With r2SCAN meta-GGA, we obtain for B2BaBe2O6 (C2, no. 5) an atomic volume of 10.9 Å^3/atom. When B2BaBe2O6 (Fddd) is measured, the volume is 10.89 Å³/atom (diffraction).

Calculations on Li2SrGeO4 (I-42m) with HSE06 hybrid DFT yield a net spin moment of 0.00 μ_B/atom.